Simulation summary

r²SCAN+rVV10 predicts that SrSiH6 in R-3 has an orientation-averaged dn/dp of 14.64 10⁻³ per GPa, a maximum stress-optic coefficient of 8.69 per TPa, a highest AO figure of merit for longitudinal acoustic waves of 5.66 10⁻¹⁵ s³/kg and a highest value of the Brillouin figure n⁷p²/(ρv) of 296 10⁻⁹ m² s/kg.

GGA-PBEsol gives ReIrP in F-43m (wavelength: 450, thickness: 10) a minimum ħω_p over polarizations of 8.22 eV, a reflectance at 450 nm of 53 %, a plasmonic figure of merit −ε′/ε″ at 450 nm of 0.56, a L* colour parameter of 90, a CIELAB red–green component of -6 and a b* (yellowness/blueness) of 22.

rev-vdW-DF2 gives SbSeI in Pnma a volumetric mass density of 5.69 g/cm3 and an energy relative to the most stable decomposition products of -36 meV atom⁻¹. As measured, it has a density of 5.88 g/cm³ (298 K, X-ray).

HSE06 hybrid DFT predicts that Bi2TeSeS in R3m has a calculated energy gap of 1.13 eV.

r2SCAN meta-GGA gives Li2GeI4 in Fmm2 a minimum principal converse piezoelectric coefficient d with the field along the polar axis of 0.8 pC/N, a maximum thickness-shear mode (TSM) coupling k² of 14.7 %, a maximum effective transverse piezoelectric coefficient e31,f of 0.46 C/m2 and a maximum energy harvesting figure of merit e31,f²/ε of 1.0 GPa.

r2SCAN meta-GGA gives AgMoO2(AsO4) in P21/c a net magnetization of 0.00 Bohr magnetons per atom.

r2SCAN meta-GGA gives SrCd2Ge2 in I4/mmm a volumetric mass density of 6.35 g/cm3, an energy relative to the most stable decomposition products of 16 meV atom⁻¹, an atomization energy per atom of 2.70 eV/atom and a DOS at the Fermi level of 0.40 per eV per atom. Measurements on it find a density of 6.28 g/cm³ (ThCr2Si2 type, X-ray density, X-ray diffraction).

r²SCAN+rVV10, for the best-conducting or the mean polarisation gives K3Cu4S4 in C2/m a lowest plasmon energy for the most conductive or the average polarisation of 1.55 eV.

r2SCAN meta-GGA predicts that pyrochlore La2Sn2O7 has a calculated energy gap of 3.52 eV. Experiment gives it an optical gap of 3.93 eV (cubic, hydrothermal powder, 13 nm crystallites, from absorption edge, UV-vis diffuse reflectance).

GGA-PBE predicts that LiPdBeAl in F-43m has a calculated energy gap of 0.00 eV.

r2SCAN meta-GGA gives TaSeS in P3m1 a fraction of incident solar radiation absorbed by a flat surface of 54 %, a plasmonic figure of merit −ε′/ε″ at 633 nm of 0.33, a reflectance at 633 nm of 50 % and a visible light transmittance of a film 10 nm thick of 66 %.

r2SCAN meta-GGA predicts that Cu2PdGe in Pmmn has an E_form of -0.15 eV/atom.

r2SCAN meta-GGA gives Ni4Si3P9 in R3 a net magnetization of 0.00 Bohr magnetons per atom.

r2SCAN meta-GGA gives LiCaTl in P-6m2 a minimum ħω_p over polarizations of 3.33 eV, a fraction of incident solar radiation absorbed by a flat surface of 36 %, a plasmonic figure of merit −ε′/ε″ at 300 nm of 0.38, a reflectance at 300 nm of 44 % and a visible light transmittance of a film 10 nm thick of 42 %.

r²SCAN+rVV10 predicts that LiAgI2 in P-4m2 has an incompressibility of 22 GPa.

r2SCAN meta-GGA gives CaLaO(BO3) in P-62m a volumetric mass density of 4.43 g/cm3, an energy relative to the most stable decomposition products of 74 meV atom⁻¹ and an atomization energy per atom of 6.62 eV/atom.

r²SCAN+rVV10 predicts that PtBe4C in P4/mmm has a volume per atom of 8.8 Å^3/atom.

r2SCAN meta-GGA predicts that VMoO5(OH) in P1 has an energy relative to the most stable decomposition products of 37 meV atom⁻¹.

r²SCAN+rVV10 gives CsAsH2 in P4/mbm a calculated energy gap of 1.56 eV.

Boltzmann equation in r²SCAN gives delafossite CuAlO2 in R-3m (temperature: 300) a κl,avg (300 K, phonon BTE, r2SCAN) of 61.52 W/mK. Measurements on it find a thermal conductivity of 3.5 W/(m K) (delafossite, 298 K).

r²SCAN+rVV10 gives TlCl in Cmmm a volume per atom of 30.2 Å^3/atom. Experimentally, TlCl (Pm-3m) has a volume of 29.68 Å³/atom (diffraction).

r2SCAN meta-GGA gives Pb2YTaO6 in Fm-3m a conduction-band density of states effective mass of 0.65 mₑ, a lightest principal electron mass of 0.31 mₑ, an effective electron mass mn* in the direction of largest mass of 0.31 mₑ, a splitting between the lowest and next conduction bands at the conduction band minimum of 1.81 eV, a valence-band DOS effective mass of 8.92 mₑ and an effective hole mass mh* along the direction of smallest mass of 1.90 mₑ.

r²SCAN, of the electrons alone, at long wavelengths gives Pb3(BO3)2 in R-3c a refractive index (RI) of 2.190 and a birefringence of 0.268.

r²SCAN with the coupling to phonons gives Ti2CN in R-3m a Sommerfeld constant γ from r2SCAN of 4.51 mJ/(mol K²).